DFT results

D019 MoCo3 (P63/mmc), -3% uniaxial strain along [1-100] / TM / net spin moment: 0.27 μB/atom
PdNi₂Al (P4/mmm) / PBEsol+SOC / net spin moment: 0.16 μB/atom
Mn₂Zr₂CSn₂ (I4/mmm), on the lattice of Mn2Zr2CGe2 / HSE06 (remark: doubtful: the run may have ended in a false, metastable or unconverged electronic or spin state) / net spin moment: 0.57 μB/atom
Fe₂PtB₂ (P4/mbm), on the lattice of Fe2NiB2 / LDA / net spin moment: 0.08 μB/atom
RuInF₆ (R3̄m) / PBEsol (remark: not the ground state) / net spin moment: 0.37 μB/atom
NiCuF₆ (R3̄) / PBEsol / net spin moment: 0.12 μB/atom
RuNi₂Pt₂Pd (P4/mmm), +1% biaxial strain in the (001) plane / SCAN+rVV10 / net spin moment: 0.31 μB/atom
SrMnGa₃ (Pm3̄m) / r2SCAN / net spin moment: 0.00 μB/atom
MnCu₂NiTe₄ (P4̄2m) / HSE06 / net spin moment: 0.00 μB/atom
VMo2TaSe8 (P3m1), on the lattice of VMo2TaS8 / r2SCAN+rVV10 / net spin moment: 0.14 μB/atom
L10 NiFe, +3.38% shear strain between [100] and [001] / r2SCAN / net spin moment: 1.77 μB/atom [experimental value: unstrained Fe0.5Ni0.5 (alloy, Fm-3m): saturation moment per atom = 1.65 μB (magnetisation)]
FeIr₄In₃ (P4/mmm), -2.4% biaxial strain in the (001) plane / r2SCAN / net spin moment: 0.53 μB/atom
Y3FeMg5 (P-62m) / SOGGA (remark: not the ground state) / net spin moment: 0.33 μB/atom
FeIrMnGa (F-43m) / r2SCAN+rVV10 / net spin moment: 1.73 μB/atom
Be₅Fe (F4̄3m) / TM / net spin moment: 0.26 μB/atom
Mn₃Sn (P6₃/mmc), +1.2% shear strain between [0001] and [1-100] / PBEsol / net spin moment: 1.25 μB/atom